Simulation summary

## Pt4Ag3Au5 (No. 189)
PBEsol results
enthalpy of formation: 0.01 eV/atom

## tetragonal strontium nickel tungstate
HSE06 results
calculated energy band gap: 4.31 eV
measured: optical gap = 3.17 eV (from a Tauc plot for direct transitions, at room temperature, by diffuse reflectance, on a powder)